Simulation summary

Q: What does r2SCAN+U give for chromium niobium oxide (CrNb2O6) (space group P42/mnm) (remark: may be too low, without LO-TO splitting)?
A: The ω_max is 782 cm-1.

Q: What does r2SCAN+rVV10 give for rubidium magnesium sulfide (Rb6MgS4) (space group P63mc)?
A: The ω_max is 329 cm-1, the frequency of the highest longitudinal optical (LO) mode at the Γ point is 329 cm-1, the arithmetic mean of the phonon frequencies is 128 cm-1, the Debye characteristic temperature from the first moment of the phonon spectrum is 246 K, the largest phonon band gap is 44 cm-1 and the energy of zero-point lattice vibrations is 23.9 meV per atom.

Task: estimate the r2SCAN+rVV10 result for W3MoTe6Se2 (space group P-6m2) (remark: may be too low, without LO-TO splitting).
Answer: ω_max 334 cm-1

Q: What does r2SCAN meta-GGA give for BaHfSi3O9 (space group P-6c2)?
A: The ω_max is 1127 cm-1, the arithmetic mean of the phonon frequencies is 470 cm-1, the Debye characteristic temperature from the first moment of the phonon spectrum is 902 K, the largest phonon band gap is 127 cm-1, the energy of zero-point lattice vibrations is 87.4 meV per atom and the cV(298 K) is 0.426 J/(g K).

Q: What does r2SCAN meta-GGA give for monoclinic Rb2MoO4?
A: The ω_max is 908 cm-1, the frequency of the highest longitudinal optical (LO) mode at the Γ point is 907 cm-1, the arithmetic mean of the phonon frequencies is 294 cm-1, the Debye characteristic temperature from the first moment of the phonon spectrum is 565 K, the largest phonon band gap is 456 cm-1 and the energy of zero-point lattice vibrations is 54.8 meV per atom.

In experiments on SiC (3C, F-43m), the Debye temperature is 1200 K (300 K). In experiments on SiC (phase not stated), the zone-centre LO phonon is 29.15 THz.
Task: estimate the r2SCAN meta-GGA result for 8H-SiC (space group P63mc).
Answer: ω_max 978 cm-1, frequency of the highest longitudinal optical (LO) mode at the Γ point 978 cm-1, arithmetic mean of the phonon frequencies 602 cm-1, Debye characteristic temperature from the first moment of the phonon spectrum 1156 K, largest phonon band gap 108 cm-1 and energy of zero-point lattice vibrations 112.0 meV per atom

Task: estimate the r2SCAN meta-GGA result for sodium gold oxide (Na5AuO4) (space group C2/m).
Answer: ω_max 594 cm-1, frequency of the highest longitudinal optical (LO) mode at the Γ point 594 cm-1, arithmetic mean of the phonon frequencies 278 cm-1, Debye characteristic temperature from the first moment of the phonon spectrum 533 K, largest phonon band gap 24 cm-1 and energy of zero-point lattice vibrations 51.7 meV per atom

Q: What does r2SCAN meta-GGA give for zirconium ruthenium platinum antimonide (Zr2RuPtSb2) (space group I-42d)?
A: The ω_max is 256 cm-1, the frequency of the highest longitudinal optical (LO) mode at the Γ point is 252 cm-1, the arithmetic mean of the phonon frequencies is 160 cm-1, the Debye characteristic temperature from the first moment of the phonon spectrum is 307 K, the largest phonon band gap is 0 cm-1 and the energy of zero-point lattice vibrations is 29.8 meV per atom.

Q: What does r2SCAN meta-GGA give for Na3BN2 (space group P21/c)?
A: The ω_max is 1729 cm-1, the frequency of the highest longitudinal optical (LO) mode at the Γ point is 1729 cm-1, the arithmetic mean of the phonon frequencies is 384 cm-1, the Debye characteristic temperature from the first moment of the phonon spectrum is 737 K, the largest phonon band gap is 618 cm-1 and the energy of zero-point lattice vibrations is 71.5 meV per atom.

Q: What does r2SCAN meta-GGA give for barium yttrium oxide (BaY2O4) (space group Fd-3m)?
A: The ω_max is 565 cm-1, the arithmetic mean of the phonon frequencies is 279 cm-1, the Debye characteristic temperature from the first moment of the phonon spectrum is 536 K, the largest phonon band gap is 55 cm-1, the energy of zero-point lattice vibrations is 51.9 meV per atom and the cV(298 K) is 0.388 J/(g K).

In the lab, Y3Pd (Pnma) shows a Debye temperature of 194 K (polycrystal, calorimetric, T³ term of low-temperature heat capacity).
Q: What does r2SCAN meta-GGA give for the Y-Pd compound Y3Pd (space group Pnma)?
A: The ω_max is 168 cm-1, the arithmetic mean of the phonon frequencies is 108 cm-1, the Debye characteristic temperature from the first moment of the phonon spectrum is 208 K, the largest phonon band gap is 0 cm-1, the energy of zero-point lattice vibrations is 20.1 meV per atom and the cV(298 K) is 0.261 J/(g K).

Task: estimate the r2SCAN meta-GGA result for europium iron antimonide (EuFe4Sb12) (space group Im-3).
Answer: ω_max 263 cm-1, arithmetic mean of the phonon frequencies 145 cm-1, Debye characteristic temperature from the first moment of the phonon spectrum 278 K, largest phonon band gap 68 cm-1, energy of zero-point lattice vibrations 26.9 meV per atom and cV(298 K) 0.220 J/(g K)